DFT results

- tetragonal AgIn4AlSe8 (space group P-42m): optPBE-vdW (remark: without LO-TO splitting) highest optical phonon frequency at Γ 340 cm⁻¹
- cubic CoIn (space group Pm-3m): DFT-LDA (remark: without LO-TO splitting) highest optical phonon frequency at Γ 215 cm⁻¹
- trigonal ordered BeCd0.5Zn1.5Te3 (space group P3m1), +3% shear, axes [1-100] and [11-20]: DFT (PBEsol) (remark: without LO-TO splitting) highest optical phonon frequency at Γ 482 cm⁻¹
- trigonal TiSn3S6Te2 (space group P3m1), uniaxial strain ε = -1.5% along [11-20]: r2SCAN+D3(BJ) (remark: without LO-TO splitting) highest optical phonon frequency at Γ 356 cm⁻¹
- monoclinic Na2H2ClF3 (space group Pm), ε_biax = +4.5% in the (001) plane, all other strains zero: DFT (r2SCAN) (remark: without LO-TO splitting) highest optical phonon frequency at Γ 2332 cm⁻¹
- monoclinic ordered V5In0.5Ga0.5 (space group C2/m), ε_biax = +2% in the (100) plane, all other strains zero: DFT (r2SCAN) (remark: without LO-TO splitting) highest optical phonon frequency at Γ 321 cm⁻¹
- tetragonal Pd2AuIn (space group P4/mmm): DFT (PBEsol) (remark: without LO-TO splitting) highest optical phonon frequency at Γ 187 cm⁻¹
- B5P3AsSb (space group R3m): DFT (PBEsol) (remark: without LO-TO splitting) highest optical phonon frequency at Γ 782 cm⁻¹
- α-Ga2O3 (space group R-3c), -3.6% biaxial strain in the (10-10) plane: DFT (PBEsol) (remark: without LO-TO splitting) highest optical phonon frequency at Γ 732 cm⁻¹; vs measured: Ga2O3 (corundum, R-3c): highest zone-centre phonon = 686.7 cm⁻¹ (film, Raman scattering)
- tetragonal Rb2CdZrO4 (space group I-4): MACE-MPA-0 (machine-learned potential) (remark: without LO-TO splitting) highest optical phonon frequency at Γ 700 cm⁻¹
- In2CO (space group I-42d): DFT (r2SCAN) (remark: without LO-TO splitting) highest optical phonon frequency at Γ 651 cm⁻¹
- Mg3RhCu2 (space group P4/mmm): DFT (PBEsol) (remark: without LO-TO splitting) highest optical phonon frequency at Γ 318 cm⁻¹
- monoclinic ordered Mg0.25Cd0.25Zn0.5Se0.5S0.5 (space group C2), -0.75% biaxial strain parallel to (001): DFT (r2SCAN) (remark: without LO-TO splitting) highest optical phonon frequency at Γ 360 cm⁻¹
- antiperovskite Sr3PbO (space group Pm-3m), -2% biaxial strain parallel to (110): vdW-DF2 (remark: without LO-TO splitting) highest optical phonon frequency at Γ 260 cm⁻¹
- cubic ordered Zn0.25Hg0.75Te (space group P-43m): DFT-LDA (remark: without LO-TO splitting) highest optical phonon frequency at Γ 174 cm⁻¹
- orthorhombic MnCrB2 (space group Amm2): DFT (PBEsol) (remark: without LO-TO splitting) highest optical phonon frequency at Γ 790 cm⁻¹